Computed values

According to Hartree-Fock, BaSrCrTaO6 (No. 216) (remark: not the ground state) has a K0 of 185 GPa.
At the DFT-PBEsol level, CaTlSbI4Br2 (No. 5) shows a K0 of 14 GPa.
At the PET-OMat-S (machine-learned potential) level, NbIrCo4 (No. 216) shows a K0 of 196 GPa.
At the DFT-PBEsol level, Fe2AlGa3O8 (No. 166) (remark: not the ground state) shows a K0 of 189 GPa.
According to DFT-PBEsol, Na2LiZr3Rh3Sn3 (Imm2) has a K0 of 125 GPa.
At the DFT-PBEsol level, WNbGe2Si2 (No. 8) shows a K0 of 188 GPa.
According to DFT-HSE06, BaMgC2O6 (R-3) has a K0 of 77 GPa. In the lab, BaMgC2O6 (R-3c) shows a bulk modulus of 66.2 GPa (single crystal, single-crystal X-ray diffraction in a diamond-anvil cell).
According to DFT-HSE06, TiTaRe2 (Pmmm) has a K0 of 278 GPa.
According to DFT-PBEsol, RbAgTe (No. 194) has a K0 of 27 GPa.
At the PET-OMat-S (machine-learned potential) level, Ti2FeCoAl8 (No. 139) shows a K0 of 118 GPa.
According to MACE-MPA-0 (machine-learned potential), BeAg2GeO4 (No. 82) has a K0 of 105 GPa.
At the DFT-PBEsol level, CaTiIrIn (F-43m) shows a K0 of 124 GPa.
At the DFT-PBEsol level, PtAl5 (No. 12) shows a K0 of 115 GPa.
According to DFT-PBEsol, ScHfRuFe (No. 216) has a K0 of 172 GPa.
According to PET-OMat-S (machine-learned potential), Co3In2B2 (No. 65) has a K0 of 149 GPa.
At the PET-OMAD-S (machine-learned potential) level, Cd4Hg2S3Te3 (No. 8) shows a K0 of 47 GPa.
At the DFT-PBEsol level, Y2PdPtAu2Ag2 (No. 21) shows a K0 of 131 GPa.
At the PET-OMAD-S (machine-learned potential) level, Lu2Sc4Bi3Te3 (No. 12) shows a K0 of 60 GPa.
At the DFT-PBEsol level, WV3N4 (No. 156) shows a K0 of 268 GPa.
According to PET-OMat-S (machine-learned potential), SrPt2B2C (No. 139) has a K0 of 178 GPa.
At the DFT-PBEsol level, Ba2SrS3 (No. 164) shows a K0 of 48 GPa.
At the DFT-PBEsol level, Hf4CuGa (No. 97) shows a K0 of 128 GPa.
According to PET-MAD-S 1.6 (machine-learned potential), Ba4Mg4Cu3Ag (No. 107) has a K0 of 26 GPa.
According to DFT-PBEsol, CsIBr2 (No. 166) has a K0 of 10 GPa.